Computed values

Compound  Space group  Case  Method  Remark  Result  experiment
strontium tin fluoride SrSnF6  R-3, No. 148  -  hybrid DFT (HSE06)  -  calculated Eg 8.10 eV  -
hafnium niobium tantalum carbide HfNb2TaC4  Pmmm, No. 47  lattice fixed to that of TiNb2TaC4  DFT (r2SCAN)  -  DOS within ~0.2 eV of EF 0.323 states/eV per atom  -
lanthanum gallium oxide La3GaO  P4/mmm, No. 123  -  LAK  -  DOS within ~0.2 eV of EF 0.950 states/eV per atom  -
Ag2HgSe4Si  I-42m, No. 121  -  DFT-PBEsol  without LO-TO splitting  highest phonon wavenumber at q = 0 (without LO–TO splitting) 395 cm⁻¹  -
ScZrRuPt intermetallic  F-43m, No. 216  -  BLYP  -  DOS within ~0.2 eV of EF 0.778 states/eV per atom; average Fermi velocity 4.362 10⁵ m/s  -
hafnium zirconium sulfide HfZr2S6  P-31m, No. 162  -  rev-vdW-DF2  -  atomic volume 21.9 Å3/atom  -
In4AsPSb2  Cm  -  hybrid DFT (HSE06)  -  calculated direct band gap 0.315 eV  -
zinc silicon nitride  R3m, No. 160  (10-10) in-plane biaxial strain of -0.5%  rev-vdW-DF2  -  atomic volume 10.6 Å3/atom  -
α-mercury sulfide  -  (10-10) in-plane biaxial strain of -4.5%  rev-vdW-DF2  -  E_strain 15.11 meV atom⁻¹; mean biaxial stress (tension positive) -2.357 GPa  -
Sr2ZnBi2  Cmc21  -  DFT-PBEsol  -  formation enthalpy -0.70 eV/atom  -
HfGeO4  I41/amd  -  DFT (r2SCAN)  -  ε∞ (isotropic average) 3.995; direction-averaged n(0) 1.999; birefringence (ne − no) 0.104  -
As2Ca3P  P-62m, No. 189  [0001] axis strained uniaxially by -0.75%  hybrid DFT (HSE06)  -  calculated direct band gap 1.578 eV; E_strain 0.443 meV atom⁻¹; tension-positive uniaxial stress -0.747 GPa  -
CaMg3C4N8  R-3m  -  hybrid DFT (HSE06)  doubtful: it includes the strain energy of another functional's geometry  MgCN2–CaCN2 mixing energy (R-3m endmembers as reference) 25.02 meV atom⁻¹  -
LiTiPdGa intermetallic  F-43m, No. 216  -  SOGGA  -  hole eff. mass (directional harmonic avg.) 1.023 m₀; VRH shear modulus G 72.08 GPa; isotropic Young's modulus in the Voigt–Reuss–Hill (VRH) scheme 183.2 GPa; C11 179.7 GPa; C12 109.9 GPa  -
TiPb2S3Se3  P3m1  on the lattice of TiSn2S3Se3  r²SCAN+D3(BJ)  -  DOS within ~0.2 eV of EF 0.181 states/eV per atom  -
TaNbPd2  P4/mmm  -  SG4  -  DOS within ~0.4 eV of EF 0.718 states/eV per atom; NbPd–TaPd mixing energy (P4/mmm endmembers as reference) -3.919 meV atom⁻¹  -
AsMgSbSn  R3m, No. 160  -  hybrid DFT (HSE06)  -  calculated Eg 0.62 eV  -
sodium selenoantimonate  I-42m, No. 121  -  MACE-MPA-0 (machine-learned potential)  -  atomic volume 33.4 Å3/atom  Na3SbSe4 (I-43m): volume = 26.38 Å³/atom (diffraction)
gadolinium pyrosilicate  C2/m, No. 12  biaxially strained by +1.5% in the (100) plane, cell otherwise fixed  DFT-PBEsol  -  net magnetic moment μ 1.27 μB per atom  -
NaAlTe2  R-3m  -  RPA@r²SCAN  -  formation enthalpy -0.83 eV/atom  -
Sc3Rh2 intermetallic  P-3m1, No. 164  -  PET-OMat-S (machine-learned potential)  -  VRH shear modulus G 27.07 GPa; isotropic Young's modulus in the Voigt–Reuss–Hill (VRH) scheme 74.61 GPa; C11 140.3 GPa; C12 83.19 GPa; C13 87.10 GPa; C33 125.0 GPa  -
Ruddlesden-Popper barium orthostannate  I4/mmm, No. 139  -  CHGNet 0.3.0 (machine-learned potential)  -  atomic volume 17.1 Å3/atom  volume = 16.17 Å³/atom (diffraction)
MgPb4Se2Te3  R3m, No. 160  -  GFN1-xTB (tight binding)  without LO-TO splitting  highest phonon wavenumber at q = 0 (without LO–TO splitting) 218 cm⁻¹  -
CaSn2 intermetallic  Fd-3m, No. 227  -  DFT-PBEsol  doubtful  DOS within ~0.2 eV of EF 0.216 states/eV per atom  -